DFT results

* Fe1 Ni1 [R3̄m, No. 166]: DFT (PBEsol) volume per atom 11 Å³/atom [experimental value: Fe1 Ni1 (P4/mmm): volume = 11.49 Å³/atom (diffraction)]